Formula & Space group & observed & Functional & R2SCAN gap with the coupling [eV] \\
\hline
BaBPO5 & P3221 & - & r²SCAN + SOC & 6.40 \\
C6H9O9P3 & P-1 & - & r²SCAN + SOC & 4.22 \\
GaTl$_2$LiF$_6$ & Fm$\bar{3}$m & - & r²SCAN + SOC & 4.51 \\
CsRb$_2$KTe$_2$O$_6$ & P321 & - & r²SCAN + SOC & 3.84 \\
HfSe$_3$ & Cmcm & HfSe3 (P21/m): band gap = 1.02 eV & r²SCAN + SOC & 0.32 \\
pyrochlore In$_2$Pt$_2$O$_7$ & - & - & r²SCAN + SOC & 2.53 \\
Ag$_2$Y$_3$KSe$_6$ & C2/m & - & r²SCAN + SOC & 1.93 \\
GaNaRb$_2$O$_3$ & C2/m & - & r²SCAN + SOC & 3.32 \\
dehydrated natrolite (Al$_2$Na$_2$Si$_3$O$_{10}$) & C2 & - & r²SCAN + SOC & 5.34 \\
NbS4 & C2/c & - & r²SCAN + SOC & 1.11 \\
AuCs$_4$BrF$_2$ & I4/mmm & - & r²SCAN + SOC & 3.03 \\
Be$_2$MgCs$_2$S$_4$ & C2/m & - & r²SCAN + SOC & 3.31 \\
ZnMgTeSe & R3m & - & r²SCAN + SOC & 1.97 \\
C$_{16}$H$_{12}$O$_5$S & P$\bar{1}$ & - & r²SCAN + SOC & 2.75 \\
NaLiH2 & R-3m & - & r²SCAN + SOC & 4.70 \\
YRb$_2$CsF$_6$ & C2/m & - & r²SCAN + SOC & 6.74 \\
Sr$_2$O$_2$H$_2$BrCl & P3m1 & - & r²SCAN + SOC & 5.00 \\
Nb$_2$Ba$_3$S$_9$ & P2$_1$/c & - & r²SCAN + SOC & 1.74 \\
BiSeI & P2$_1$/m & BiSeI (Pnma): band gap = 1.29 eV (powder, diffuse reflectance) & r²SCAN + SOC & 0.82 \\
lapieite (NiCuSbS$_3$) & - & - & r²SCAN + SOC & 0.48 \\
C$_3$H$_8$ClNO$_2$ & P2$_1$2$_1$2$_1$ & - & r²SCAN + SOC & 5.29 \\
C$_{13}$H$_8$BrNOS & P2$_1$ & - & r²SCAN + SOC & 2.50 \\
Bi$_2$K$_2$CsBr$_9$ & P321 & - & r²SCAN + SOC & 1.82 \\
Hf$_2$ON$_2$ & P1 & - & r²SCAN + SOC & 2.65 \\